Computed values

In experiments on LiGaO2 (Pna21), the optical gap is 5.6 eV (at an unstated temperature, on a sample made by ion exchange). r²SCAN predicts that LiGaO2 (space group I41/amd) has a computed band gap of 4.15 eV.